{"formula": "LaLuO3", "sg": "Pnma", "xc": "hybrid DFT (HSE06)", "remark": "without LO-TO splitting", "highest zone-center phonon frequency [cm⁻¹]": 632}
{"formula": "orthorhombic LaAsTe", "sg": "Pnma", "xc": "r²SCAN+rVV10", "volume [Å³ per atom]": 28, "observed": "volume = 28.05 Å³/atom (153 K, diffraction)"}
{"formula": "CuGe2P3", "sg": "Imm2", "xc": "DFT (r2SCAN)", "calculated band gap [eV]": 0.0, "observed": "CuGe2P3 (phase not stated): band gap = 0.9 eV (298 K)"}
{"formula": "orthorhombic Sc₄AsTe₃", "sg": "Cmmm", "xc": "DFT (r2SCAN)", "net magnetic moment [μB per atom]": 0.0}
{"formula": "NaNb3O5F6", "sg": "P6322", "xc": "r²SCANh", "calculated least direct gap [eV]": 4.68, "calculated band gap with spin-orbit coupling [eV]": 4.37, "density [g/cm³]": 3.60, "energy above competing phases [meV/atom]": 45}
{"formula": "hexagonal TcAl₂", "sg": "P6₂22", "xc": "DFT (r2SCAN)", "volume [Å³ per atom]": 14}
{"formula": "monoclinic HfZr₂Ta₂O₁₁", "sg": "C2", "case": "temperature: 300", "xc": "hybrid DFT (HSE06)", "lattice thermal conductivity in its best direction at 300 K by the Boltzmann equation in HSE06 [W/(m K)]": 11.47, "mean lattice thermal conductivity with one isotope of each element at 300 K by the Boltzmann equation in HSE06 [W/(m K)]": 8.42, "share of the heat-carrying phonons' scattering that is by four-phonon collisions at 300 K by the Boltzmann equation in HSE06 [%]": 9.2, "free path beyond which half of the heat is carried at 300 K by the Boltzmann equation in HSE06 [nm]": 21.7, "lattice thermal conductivity along a at 300 K by the Boltzmann equation in HSE06 [W/(m K)]": 11.11, "lattice thermal conductivity along b at 300 K by the Boltzmann equation in HSE06 [W/(m K)]": 11.47}
{"formula": "tetragonal Zr₂NbTe₇", "sg": "I4/mmm", "xc": "r²SCAN+rVV10", "volume [Å³ per atom]": 26}
{"formula": "orthorhombic RuBe₃", "sg": "Pmma", "case": "(1 1 1) surface plane", "xc": "DFT (r2SCAN)", "remark": "may be polar", "surface energy [J/m²]": 2.9}
{"formula": "tetragonal CdGa₂GeAs₄", "sg": "I4̄2m", "xc": "r²SCAN+rVV10", "shear modulus [GPa]": 39, "Young's modulus [GPa]": 98}
{"formula": "K12WO6", "sg": "R-3", "xc": "DFT (r2SCAN)", "least plasma energy over polarisations [eV]": 1.81, "ratio of the second-greatest to the greatest of the three principal plasma energies": 1, "share of sunlight that a flat surface absorbs [%]": 56, "transmittance of daylight through a film 10 nm thick [%]": 92, "plasmonic quality −ε1/ε2 at 633 nm": 0.91, "reflectance at 633 nm [%]": 43}
{"formula": "orthorhombic InAl₂Sb₃", "sg": "Cmc2₁", "case": "(0 1 0) surface plane", "xc": "r²SCAN+rVV10", "surface energy [J/m²]": 0.6}
{"formula": "tetragonal AgCu₂PSe₄", "sg": "I4̄", "xc": "hybrid DFT (HSE06)", "calculated band gap [eV]": 0.9}
{"formula": "monoclinic Cu₂HgSiSe₃S", "sg": "Cm", "case": "(1 1 0) surface plane", "xc": "DFT (r2SCAN)", "surface energy [J/m²]": 0.4}
{"formula": "LiSiB6", "sg": "Cmce", "xc": "r²SCAN+rVV10", "density [g/cm³]": 2.36, "energy above competing phases [meV/atom]": -67, "cohesive energy [eV/atom]": 5.75}
{"formula": "trigonal V₂PdAu₂N", "sg": "P3̄m1", "xc": "DFT (r2SCAN)", "density [g/cm³]": 12.56, "cohesive energy [eV/atom]": 4.73, "states at Fermi level [per eV per atom]": 0.498}
{"formula": "rhombohedral Rb₂Ba₂FeNb₃O₁₂", "sg": "R3m", "xc": "r²SCAN+U", "volume [Å³ per atom]": 13}
{"formula": "HfCuSi", "sg": "Pnma", "xc": "r²SCAN, with independent particles", "film's extinction coefficient k at 193 nm": 2.34, "film's refractive index n at 193 nm": 1.98, "thickness for an optical density of 3 at 193 nm [nm]": 45}
{"formula": "orthorhombic Cs₃Fe₄Co₂As₆", "sg": "Immm", "xc": "DFT (r2SCAN)", "net magnetic moment [μB per atom]": 0.0}
{"formula": "monoclinic Ba₃GaN₃", "sg": "P2₁/c", "xc": "HSEsol", "volume [Å³ per atom]": 19}
{"formula": "monoclinic ordered CoFe₂Te₀.₅Se₂.₅", "sg": "Pm", "case": "gap: own, wavelength: 193, period: 100, width: 30, height: 150", "xc": "r²SCAN, with independent particles", "film's refractive index n at 193 nm": 2.04, "film's extinction coefficient k at 193 nm": 1.31}
{"formula": "tetragonal Fe₈Co₃Ni", "sg": "P4/mmm", "xc": "DFT (r2SCAN)", "net magnetic moment [μB per atom]": 2.4}
{"formula": "orthorhombic BaMgHgSb₂", "sg": "Pnma", "case": "temperature: 600, bands: hse06, carriers: electrons, doping: 19", "xc": "AMSET without the carriers' screening of phonons (r²SCAN's bands fitted to HSE06's, with spin-orbit coupling)", "Seebeck coefficient with 10¹⁹ electrons per cm³ at 600 K by AMSET [μV/K]": -333, "peak power factor with electrons at 600 K by AMSET [μW/(cm K²)]": 18.7, "peak power factor with electrons at 600 K by AMSET along the best axis [μW/(cm K²)]": 25.5, "ratio of the best axis's peak power factor with electrons at 600 K by AMSET to the worst axis's at that doping": 1.8, "peak figure of merit with electrons at 600 K for an assumed lattice": 0.68}
{"formula": "Co2Ge3Te3", "sg": "R-3", "xc": "r²SCAN+rVV10", "energy above competing phases [meV/atom]": 20}
{"formula": "KAuO2", "sg": "Pmmm", "case": "(210) surface", "xc": "DFT (r2SCAN)", "surface energy [J/m²]": 0.3}
{"formula": "rutile MnO₂", "xc": "r²SCAN+U with the gap of HSE06, with independent particles", "film's extinction coefficient k at 365 nm": 0.50, "film's refractive index n at 365 nm": 3.60}
{"formula": "tetragonal ordered In₂Al₂Sn₀.₅Si₀.₅Te₄", "sg": "P4̄", "xc": "hybrid DFT (HSE06)", "calculated band gap [eV]": 1.8}
{"formula": "ε-Ti₂N", "case": "(1 0 1) surface plane", "xc": "DFT (r2SCAN)", "work function [eV]": 3.0}
{"formula": "rhombohedral Sc₄Zr₅", "sg": "R3̄m", "case": "(112̄3) surface plane", "xc": "DFT (r2SCAN)", "surface energy [J/m²]": 1.6}
{"formula": "triclinic Ca₃SiO₄I₂", "sg": "P1̄", "xc": "HSE06, on the structure from r²SCAN+rVV10, of the electrons alone, at long wavelengths", "refractive index in HSE06": 1.844, "birefringence in HSE06": 0.049}
{"formula": "LiGa2", "sg": "P63/mmc", "case": "compare: mixture", "xc": "LDA against the same mixture", "energy in LDA above the mixture of its competing phases [meV per atom]": 0.0}
{"formula": "tetragonal ThAl₄C₄", "sg": "I4/m", "case": "temperature: 300", "xc": "Boltzmann equation in PET-MAD, on a structure that the potential relaxed and DFT didn't", "mean lattice thermal conductivity at 300 K by the Boltzmann equation in a learned potential [W/(m K)]": 14.93, "lattice thermal conductivity in its best direction at 300 K by the Boltzmann equation in a learned potential [W/(m K)]": 23.98, "lattice thermal conductivity in its worst direction at 300 K by the Boltzmann equation in a learned potential [W/(m K)]": 10.40, "ratio of the best direction's lattice thermal conductivity to the worst's at 300 K by the Boltzmann equation in a learned potential": 2.30, "mean lattice thermal conductivity with one isotope of each element at 300 K by the Boltzmann equation in a learned potential [W/(m K)]": 14.95, "mean width of the phonons, as a share of their frequency, at 300 K by the Boltzmann equation in a learned potential [%]": 0.87}